DFT results

When trigonal HgZnSe$_2$ (P3m1, No. 156) is calculated with DFT (PBE), the mean atomic volume is 27.0 Å3/atom.

We ran DFT-LDA on A15 V3Sn (Pm-3n) and found that its mean atomic volume is 14.3 Å3/atom. When it is measured, the volume is 15.23 Å³/atom (diffraction).

When tetragonal niobium monophosphide (I4$_1$md, No. 109) (under an applied pressure of 6 GPa) is calculated with DFT (r2SCAN), the mean atomic volume is 15.5 Å3/atom.

When anatase titanium(IV) oxide (I4$_1$/amd, No. 141) is calculated with PET-OMat-S+D3(BJ) (machine-learned potential), the mean atomic volume is 11.5 Å3/atom. Measurements on it find a volume of 11.37 Å³/atom (298 K, diffraction).

When CsCl-type ruthenium monoaluminide is calculated with PW91, the mean atomic volume is 13.6 Å3/atom. In experiments on it, the volume is 13.39 Å³/atom (diffraction).

When body-centered cubic molybdenum is calculated with AM05, the mean atomic volume is 15.3 Å3/atom. As measured, Mo (Im-3m) has a volume of 15.57 Å³/atom (diffraction).

When D022 NbAl3 (I4/mmm) is calculated with PET-OMAD-S (machine-learned potential), the mean atomic volume is 15.7 Å3/atom.

When cubic Hg$_2$S (Pn$\bar{3}$m, No. 224) is calculated with PET-OMat-S (machine-learned potential), the mean atomic volume is 38.8 Å3/atom.

When zinc blende cadmium(II) telluride is calculated with DFT (r2SCAN), the mean atomic volume is 35.3 Å3/atom. In experiments on it, the volume is 34.01 Å³/atom (diffraction).

When cubic Sr2Si (Fm-3m) is calculated with DFT (r2SCAN), the mean atomic volume is 37.0 Å3/atom. Experimentally, Sr2Si (Pnma) has a volume of 33.35 Å³/atom (diffraction).

When W3Ag (Cmmm) is calculated with WC, the mean atomic volume is 16.1 Å3/atom.

We ran rev-vdW-DF2 on diamond (carbon) and found that its mean atomic volume is 5.7 Å3/atom. In the lab, C (Fd-3m) shows a volume of 5.67 Å³/atom (323 K, diffraction).

When KLuS2 (R-3m) is calculated with DFT (PBEsol), the mean atomic volume is 24.0 Å3/atom. As measured, KLuS2 (R-3m) has a volume of 24.61 Å³/atom (301 K, diffraction).

We ran DFT (r2SCAN) on rock-salt NbC (Fm-3m) and found that its mean atomic volume is 11.3 Å3/atom. In experiments on it, the volume is 11.16 Å³/atom (diffraction).

We ran AM05 on tetragonal zirconium monosulfide (P4/nmm, No. 129) and found that its mean atomic volume is 17.3 Å3/atom. As measured, it has a volume of 19.88 Å³/atom (diffraction).

When trigonal AlGa$_2$N$_3$ (P3m1, No. 156) (+2% (0001) biaxial strain) is calculated with PET-OMAD-S (machine-learned potential), the mean atomic volume is 11.4 Å3/atom.

We ran PET-OMAD-S (machine-learned potential) on L12 InAg$_3$ (under an applied pressure of 7.5 GPa) and found that its mean atomic volume is 16.6 Å3/atom. Experimentally, InAg3 (Pm-3m) at ambient pressure has a volume of 17.79 Å³/atom (diffraction).

When orthorhombic Mo$_2$TiNb (Cmmm, No. 65) is calculated with PET-OMAD-S (machine-learned potential), the mean atomic volume is 15.8 Å3/atom.

When trigonal magnesium germanium nitride (P3m1, No. 156) (+0.8% (0001) biaxial strain) is calculated with DFT-LDA, the mean atomic volume is 12.0 Å3/atom.

When BeHgS2 (R3m) (+3.6% uniaxial strain along [0001]) is calculated with DFT (PBEsol), the mean atomic volume is 19.4 Å3/atom.

We ran DFT (r2SCAN) on fcc aluminium and found that its mean atomic volume is 15.9 Å3/atom. Experimentally, Al (Fm-3m) has a volume of 16.60 Å³/atom (diffraction).

When fcc copper (+1.6% (001) biaxial strain) is calculated with EAM (force field), the mean atomic volume is 12.1 Å3/atom. In experiments on unstrained Cu (Fm-3m), the volume is 11.58 Å³/atom (diffraction).

We ran PW91 on tetragonal ZnMg$_3$O$_4$ (P4/mmm, No. 123) and found that its mean atomic volume is 9.9 Å3/atom.

We ran PW91 on trigonal Al$_3$CuCo (P3m1, No. 156) and found that its mean atomic volume is 14.4 Å3/atom.

When RePt (Pmma) is calculated with DFT (PBE), the mean atomic volume is 15.1 Å3/atom.

We ran EAM (force field) on tetragonal WTa (P4/mmm, No. 123) (3/3 superlattice) and found that its mean atomic volume is 16.8 Å3/atom.

We ran DFT (PBE) on hcp scandium and found that its mean atomic volume is 24.6 Å3/atom. When Sc (P63/mmc) is measured, the volume is 24.97 Å³/atom (diffraction).

We ran DFT (PBEsol) on cubic PtHfSi (F$\bar{4}$3m, No. 216) (-0.75% (111) biaxial strain) and found that its mean atomic volume is 18.3 Å3/atom. As measured, unstrained PtHfSi (Pnma) has a volume of 15.91 Å³/atom (diffraction).

We ran RPBE on ScGaN2 (P3m1) and found that its mean atomic volume is 13.6 Å3/atom.

When trigonal NbZr$_2$CN$_2$ (P$\bar{3}$m1, No. 164) is calculated with SevenNet-0 (machine-learned potential), the mean atomic volume is 12.2 Å3/atom.

We ran DFT (PBEsol) on antifluorite K2Se (Fm-3m) (at 2 GPa) and found that its mean atomic volume is 33.4 Å3/atom. When K2Se (Fm-3m) at ambient pressure is measured, the volume is 37.69 Å³/atom (diffraction).

When CsCl-type titanium monoaluminide is calculated with DFT (PBEsol), the mean atomic volume is 15.7 Å3/atom.